DFT results

compound & symmetry & case & theory & remark & result & measured \\
\hline
In3GaS6 & R3, rhombohedral & - & PET-OMAD-S+D3(BJ) (machine-learned potential) & - & isotropic shear modulus μ (Hill approximation) 27.82 GPa; Young's modulus E in the Hill approximation 75.34 GPa; elastic modulus C11 138.5 GPa; elastic modulus C12 77.03 GPa; elastic modulus C13 57.27 GPa; elastic modulus C33 121.4 GPa & - \\
Sr2SnS4 & Ama2, orthorhombic & +2% uniaxial strain along [100], other dimensions held & HSE06@PBE & - & calculated VBM–CBM gap 3.50 eV & - \\
cubic caesium lead chloride & - & - & GLLB-SC & - & calculated VBM–CBM gap 3.34 eV & - \\
In3BN4 & Cmc21, orthorhombic & - & DFT (PBE) & - & formation energy 0.13 eV per atom & - \\
Cr4Sn2CN & P-3m1, trigonal & - & PET-OMat-S (machine-learned potential) & - & lowest q = 0 optical phonon frequency ν_opt (minus sign if imaginary) 62.14 cm-1 & - \\
TlAlCO & P63mc & - & HSE06 hybrid DFT & - & calculated min. direct gap 0.494 eV & - \\
FeBi2SnO6 & Cm, monoclinic & - & DFT-LDA & not the ground state & density of states N(E) averaged over approximately EF ± 0.2 eV 0.353 states/eV per atom; degree of spin polarisation around EF -83.14 %; maximum local spin moment 3.802 μB & - \\
Ga2AlPAs2 & Imm2 & - & r2SCAN meta-GGA & doubtful: it includes the strain energy of another functional's geometry & formation energy -0.54 eV per atom & - \\
In2GaAlN4 & P3m1, trigonal & at 6 GPa & HSE06@PBE & - & calculated min. direct gap 1.710 eV & - \\
Mo3CrN4 & P-6m2 & +0.8% biaxial strain in the (0001) plane & DFT (PBEsol) & - & density of states N(E) averaged over approximately EF ± 0.2 eV 0.524 states/eV per atom; E_strained − E_unstrained 2.819 meV per atom; mean in-plane stress σ∥ (positive = tensile) 5.691 GPa & - \\
BaLaCuBO5 & P4bm & +3% shear strain between [001] and [100] & optB88-vdW & - & density of states N(E) averaged over approximately EF ± 0.4 eV 0.105 states/eV per atom & - \\
WMoS3Te & P3m1, trigonal & +0.8% biaxial strain in the (0001) plane & MACE-MPA-0+D3(BJ) (machine-learned potential) & - & volume 19.4 Å³/atom & - \\
W3MoS4Se4 & Pmm2 & at 1 GPa & HSE06@PBE & - & calculated min. direct gap 1.344 eV & - \\
VNbS4 & Cmmm, orthorhombic & at 8 GPa & PET-OMat-S (machine-learned potential) & - & volume 17.8 Å³/atom & - \\
chalcopyrite CuAlS2 & I-42d & - & PET-OMAD-S (machine-learned potential) & - & volume 18.0 Å³/atom & volume 18.38 Å³/atom (diffraction) \\
InAl5N6 & R3, rhombohedral & on the lattice of GaAl5N6 & r2SCAN meta-GGA & - & calculated min. direct gap 3.743 eV & - \\
InGaPAs & P3m1 & at 2 GPa & r²SCAN+D3(BJ) & - & calculated min. direct gap 0.415 eV & - \\
TiHf3C3N & R3m & +2% biaxial strain in the (0001) plane & DFT (PBE) & - & volume 12.2 Å³/atom & - \\
rock-salt SnS & Fm-3m & - & DFT (PBE) & - & formation energy -0.42 eV per atom & SnS (Pnma): formation enthalpy -100 kJ/mol, or -0.518 eV/atom (298 K) \\
Li2TaNbO6 & R3 & +1.2% biaxial strain in the (0001) plane & HSE06 hybrid DFT & - & calculated min. direct gap 5.005 eV & - \\
RhCu2Al3 & Fmm2, orthorhombic & - & r2SCAN meta-GGA & - & density of states N(E) averaged over approximately EF ± 0.2 eV 0.356 states/eV per atom & - \\
MgZn5S3Se3 & P3m1, trigonal & - & DFT (PBEsol) & - & formation energy -0.83 eV per atom & - \\
SnPt3SSe7 & P3m1 & +0.8% biaxial strain in the (0001) plane & PBE+D3(BJ) & - & cell parameter a 3.801 angstrom; unit-cell parameter c 20.09 angstrom; mass per unit volume 8.516 g cm⁻³; average nearest-neighbor distance 2.563 angstrom; smallest first-neighbour distance of selenium 2.528 angstrom; first-shell Se bond distance (max.) 2.719 angstrom & - \\
AgSn & P-6m2, hexagonal & - & DFT (PBEsol) & - & density of states N(E) averaged over approximately EF ± 0.2 eV 0.343 states/eV per atom; mean magnitude of the group velocity on the Fermi surface 12.24 10⁵ m/s & - \\
RuCuAl4 & P21/m & +3% uniaxial strain along [001], other dimensions held & r2SCAN meta-GGA & - & density of states N(E) averaged over approximately EF ± 0.4 eV 0.392 states/eV per atom & - \\
bismuth scandium oxide (BiScO3) & R3c, rhombohedral & -1.5% biaxial strain in the (0001) plane, other dimensions held & DFT (PBEsol) & - & orientationally averaged effective hole mass (harmonic average) 1.609 m_e; E_strained − E_unstrained 6.787 meV per atom; mean in-plane stress σ∥ (positive = tensile) -5.626 GPa & - \\
RhCd2 & P4/mmm, tetragonal & - & DFT (PBEsol) & - & formation energy -0.10 eV per atom & - \\
GeSi2 & P3m1 & -1% uniaxial strain along [0001] & GW (G0W0@PBE) & - & calculated min. direct gap 1.578 eV & - \\
Cs3NbAl2C3 & P-62m, hexagonal & - & WC & doubtful: it includes the strain energy of another functional's geometry & formation energy 0.48 eV per atom & - \\
cubic lanthanum aluminium oxide & Pm-3m, cubic & - & optB86b-vdW & - & calculated VBM–CBM gap 3.56 eV & LaAlO3 (amorphous): band gap 5.6 eV \\
Al3As2Sb & P3m1, trigonal & +1.5% biaxial strain in the (10-10) plane & PET-OMat-S (machine-learned potential) & - & volume 26.2 Å³/atom & - \\
TiGa & P4/nmm, tetragonal & on the lattice of TiAl & r2SCAN meta-GGA & without LO-TO splitting & highest-frequency Γ mode without LO–TO splitting 228 cm-1 & - \\